First-principles data

We ran r²SCAN+D4 on Cd4Te6O13Cl6 (space group P-1) and found that its minimum optical phonon frequency at q = 0 is 30 cm⁻¹, its highest zone-centre phonon wavenumber with the longitudinal-optical (LO) correction is 788 cm⁻¹ and its minimum eigenvalue of the static dielectric tensor is 8.39. We ran r²SCAN on MgGa3 (space group #221) and found that its magnetization M is 0.00 μB per atom. When Zr4CN3 (space group #166) is calculated with r²SCAN, the volumetric mass density is 7.05 g/cm³, the ΔE vs. competing phases is 14 meV/atom, the E_coh is 7.32 eV per atom and the N(E_F) is 0.29 per eV per atom. We ran HSE06 on Li5VO2F4 (space group #164) and found that its highest magnetic moment on any atom is 1.47 μ_B, its saturation magnetization is 0.00 T and its energy gain of the FM state over the most stable alternative spin configuration is -76 meV per magnetic atom. We ran HSE06 on Rb2Pd(CN)4 (space group #2) and found that its computed bandgap is 5.67 eV. When L12 yttrium trialuminide (space group #221) is calculated with BEEF-vdW, the enthalpy of formation is -0.42 eV per atom. Experimentally, YAl3 (P63/mmc) has a formation enthalpy of -185.6 kJ/mol (Calvet calorimetry). When Pr2MgAg3Au4 (space group #166) is calculated with a learned potential, quasi-harmonic to first order, on a structure that the potential relaxed and DFT didn't, the direction-averaged linear CTE at 300 K (MLIP) is 15.7 ×10⁻⁶ K⁻¹, the Grüneisen parameter γ at 300 K (MLIP) is 2.25, the thermal pressure coefficient at 300 K from a machine-learning potential is 4.37 MPa/K, the α_a(300 K) from a machine-learned interatomic potential is 12.7 ×10⁻⁶ K⁻¹, the α_b (300 K, MLIP) is 12.7 ×10⁻⁶ K⁻¹ and the thermal expansion coefficient along the c axis at 300 K from a machine-learned potential is 21.9 ×10⁻⁶ K⁻¹. When LaCu2Sn2 (space group #129) is calculated with r²SCAN, the volumetric mass density is 7.78 g/cm³, the ΔE vs. competing phases is -22 meV/atom, the E_coh is 4.15 eV per atom and the N(E_F) is 0.36 per eV per atom. We ran r²SCAN on Li3NbO4 (space group P-43m) and found that its computed smallest direct band-gap energy E_g,dir is 5.90 eV. When niobia (space group #42) (nonmagnetic calculation) is calculated with r²SCAN, the average volume per atom is 14.2 Å^3/atom. Experiment gives Nb2O5 (C2/c) a volume of 11.91 Å³/atom (diffraction). When AgAuBr2 (space group #49) is calculated with vdW-DF-cx, the enthalpy of formation is -0.17 eV per atom. When Na3Cd2TaO6 (space group #12) is calculated with r²SCAN, the computed bandgap is 2.81 eV. We ran r²SCAN+rVV10 on CaPtP (space group #187) and found that its solar absorption efficiency of a flat surface is 46 %, its plasmonic FOM (−Re ε/Im ε) at 633 nm is 0.99 and its 633 nm reflectivity is 59 %. We ran r²SCAN on SrBi2Al2O7 (space group #139) and found that its enthalpy of formation is -2.41 eV per atom. When BaMg2PbSn (space group P4/nmm) is calculated with PBEsol, the line resistivity at 8 nm linewidth and 300 K (square cross-section, spin-orbit effects included) is 53.7 μΩ-cm. We ran vdW-DF3-opt2 on antifluorite lithium sulphide and found that its average volume per atom is 15.1 Å^3/atom. In experiments on it, the volume is 15.62 Å³/atom (diffraction). We ran r²SCAN+rVV10 on Cs2CdI2Cl2 (space group #139) (gap: HSE06, wavelength: 589, thickness: 500) and found that its computed Kane energy E_P of the lowest direct interband transition is 0.58 eV. When AcBO3 (space group #11) (temperature: 300) is calculated with Boltzmann equation in PET-MAD, on a structure that the potential relaxed and DFT didn't, the relative coherence contribution to the lattice thermal conductivity at 300 K (BTE, machine-learned potential) is 9 %, the relative contribution of four-phonon processes to the scattering of heat-carrying modes at 300 K, from the Boltzmann transport equation with a machine-learned potential is 9 % and the Λ at κ_cum/κ_L = 0.5 (MLP-based phonon BTE, 300 K) is 15.6 nm. When Rb2Li2ZrTe4 (space group #132) is calculated with r²SCAN, the high-frequency relative permittivity is 4.33, the frequency of the lowest-lying optical mode is 17 cm⁻¹, the highest zone-centre phonon wavenumber with the longitudinal-optical (LO) correction is 372 cm⁻¹, the largest principal refractive index is 2.09 and the max. principal BEC of Zr is 1.99 e. When Zn4InGaO7 (space group #194) is calculated with r²SCAN+rVV10, the magnetization M is 0.00 μB per atom. When LaSn2 (space group #65) is calculated with PBE, the volumetric mass density is 7.09 g/cm³, the ΔE vs. competing phases is 10 meV/atom, the E_coh is 4.19 eV per atom and the N(E_F) is 0.59 per eV per atom. When BaSrMg2S4 (space group #8) is calculated with r²SCAN+rVV10, the volumetric mass density is 3.36 g/cm³, the ΔE vs. competing phases is 57 meV/atom and the E_coh is 4.54 eV per atom. We ran r²SCAN+rVV10 on Cs2SrHgBr6 (space group #87) and found that its average volume per atom is 36.9 Å^3/atom. We ran PBEsol, from the optical spectrum on LiCaCd (space group #44) (wavelength: 670, thickness: 10) and found that its plasma frequency of the Drude term is 4.55 eV.